First-principles data

Experimentally, As2Se3 (C2/m) has a volume of 23.13 Å³/atom (diffraction). As2Se3 (C2/m) was studied in PET-OMAD-S+D3(BJ) (machine-learned potential), where its volume equals 21.3 Å³/atom.
Within DFT-PBEsol, Pd4TeSeS6 (#1) is found to have a volume of 19.8 Å³/atom.
HfNbNO3 (#4) was studied in DFT-PBEsol, where its volume equals 11.1 Å³/atom.
FeCoNi (P3m1) was studied in EAM (force field), where its volume equals 11.2 Å³/atom.
W2CrMoO12 (#8) was studied in r2SCAN+rVV10, where its volume equals 12.0 Å³/atom.
As measured, PbSiO3 (P2/c) has a volume of 14.93 Å³/atom (diffraction). Within DFT-PBEsol, lead(II) metasilicate (#221) is found to have a volume of 10.2 Å³/atom.
Ta4Nb2N3 (#8) was studied in MACE-MPA-0 (machine-learned potential), where its volume equals 13.6 Å³/atom.
Within PET-OMAD-S (machine-learned potential), KAlTe2 (I4/mcm) is found to have a volume of 31.1 Å³/atom.
ordered Mg0.5Zn0.5O (#26) was studied in DFT-PBEsol, where its volume equals 11.9 Å³/atom.
L12 Fe3Ni (Pm-3m) was studied in DFT-PBEsol, where its volume equals 10.6 Å³/atom.
Measurements on CaF2 (Fm-3m) find a volume of 13.58 Å³/atom (diffraction). calcium difluoride (#225) was studied in revPBE, where its volume equals 14.6 Å³/atom.
Within DFT (LDA), CsRbSnCl6 (F-43m) is found to have a volume of 27.0 Å³/atom.
Pb2ZrSnO6 (Fm-3m) was studied in DFT-PBE, where its volume equals 14.3 Å³/atom.
Within rev-vdW-DF2, HfSnSe2Te2 (#6) is found to have a volume of 29.3 Å³/atom.
PrTiO3 (R-3c) was studied in MACE-MPA-0 (machine-learned potential), where its volume equals 12.4 Å³/atom.
Within rev-vdW-DF2, SnSTe (#156) is found to have a volume of 27.0 Å³/atom.
Within DFT-PBE, GaAlAsSb (#25) is found to have a volume of 26.8 Å³/atom.
Experimentally, CaZn2Sb2 (P-3m1) has a volume of 25.50 Å³/atom (diffraction). Within DFT (LDA), CaZn2Sb2 (#164) is found to have a volume of 23.9 Å³/atom.
Within DFT-PBE, TiV2MoSi8 (#25) is found to have a volume of 13.8 Å³/atom.
Experiment gives LaCoO3 (Pm-3m) a volume of 11.15 Å³/atom (diffraction). rhombohedral perovskite lanthanum cobaltate was studied in PET-MAD-S 1.6 (machine-learned potential), where its volume equals 11.0 Å³/atom.
Ta2NbSi6 (#21) was studied in MACE-MPA-0 (machine-learned potential), where its volume equals 14.5 Å³/atom.
Within DFT-PBE, WAl5 (#182) is found to have a volume of 15.5 Å³/atom.
Si2CGe (#8) was studied in DFT-PBE, where its volume equals 15.3 Å³/atom.
Within PBE+D2, Li3NbS4 (P-43m) is found to have a volume of 26.8 Å³/atom.
Within rVV10, ordered W0.5Mo0.5O3 (#26) is found to have a volume of 12.9 Å³/atom.
MgLiSn (#216) was studied in AM05, where its volume equals 21.7 Å³/atom.
Within DFT (LDA), ScBS2O (#9) is found to have a volume of 14.0 Å³/atom.
As measured, SiO2 (C2221) has a volume of 15.08 Å³/atom (diffraction). Within DFT-PBE, orthorhombic tridymite (SiO2) (C2221) is found to have a volume of 15.7 Å³/atom.
Experiment gives Sc2Si2O7 (C2/m) a volume of 11.47 Å³/atom (diffraction). thortveitite-type scandium pyrosilicate was studied in MACE-MPA-0 (machine-learned potential), where its volume equals 11.9 Å³/atom.
Experimentally, HgSe (F-43m) has a volume of 28.07 Å³/atom (diffraction). Within DFT-PBE, tiemannite (mercury(II) selenide) is found to have a volume of 30.7 Å³/atom.
Within DFT-PBEsol, WMoC (#156) is found to have a volume of 12.3 Å³/atom.
Within MACE-MPA-0 (machine-learned potential), InBNP (P3m1) is found to have a volume of 14.2 Å³/atom.